Computed values

A-type La2O3 by HSE06@PBE => calculated direct gap Eg,dir 5.816 eV [measured: La2O3 (C-form, Ia-3): optical gap 5.6 eV (film, onset of strong absorption, UV absorption edge)]
B1 RbBr, ε_biax = +3% in the (110) plane by GGA-PBE (remark: without LO-TO splitting) => highest-frequency Γ mode without LO–TO splitting 76 cm-1 [measured: RbBr (Fm-3m): highest zone-centre phonon 88 cm⁻¹ (film, far-infrared transmission)]
BiSbTe3 in R3m, #160 by r²SCAN+D3(BJ) => unit cell dimension a 4.337 Å, cell parameter along the c axis 31.14 Å, mass per unit volume 7.008 g cm⁻³, mean distance to the closest neighbouring atom 3.060 Å
cadmium zinc sulfide (Cd7ZnS8) in P3m1, #156 by HSE06@PBE => calculated band gap 2.18 eV
hexagonal close-packed Ti, ε_biax = +1% in the (0001) plane by GFN1-xTB (tight binding) (remark: without LO-TO splitting) => highest-frequency Γ mode without LO–TO splitting 306 cm-1
WSSe, free-standing 2D crystal by r²SCAN (remark: doubtful) => ionisation energy 6.01 eV
HfZrO4 in Cmmm by r²SCAN => atomic volume 12.6 Å^3/atom
intermetallic ZrAlPb2 in Pmma, #51 by PET-OMat-S (machine-learned potential) => θD from the mean sound velocity 123.6 K
intermetallic AuCu3Sn4 in C2/m, #12, ε_biax = -0.8% in the (001) plane by r²SCAN => near-Fermi-level density of states (DOS, window half-width ≈ 0.2 eV) 0.301 states/eV per atom, E_strain 1.217 meV atom⁻¹, average in-plane stress (tensile positive) -1.260 GPa
Al2SSe2 in P3m1, at 3 GPa by PBE+D3 => atomic volume 19.5 Å^3/atom
η2-AlCu, ε_biax = -2.4% in the (001) plane by DFT-LDA => maximum distance from Al to its first-shell neighbors 3.099 Å, lattice strain Δd/d0 of the (001) planes 2.424 %
intermetallic GdHgPb in P63/mmc, #194 by GGA-PBEsol => maximum atom-resolved spin moment 7.294 μ_B
In6BP5As2 in I4mm by PET-OMAD-S (machine-learned potential) (remark: without LO-TO splitting) => highest-frequency Γ mode without LO–TO splitting 846 cm-1
barium lead hafnium oxide (BaPbHf2O6) in Pmm2, #25 by r²SCAN+rVV10 (remark: doubtful: it includes the strain energy of another functional's geometry) => heat of formation -3.37 eV atom⁻¹
GaTiTaO6 in P42nm by LAK => me* 1.15 m0
barium lead zirconium oxide (BaPbZr2O6) in Cm, #8, ε_biax = -2.25% in the (100) plane by GGA-PBEsol => E_strain 13.45 meV atom⁻¹, average in-plane stress (tensile positive) -6.638 GPa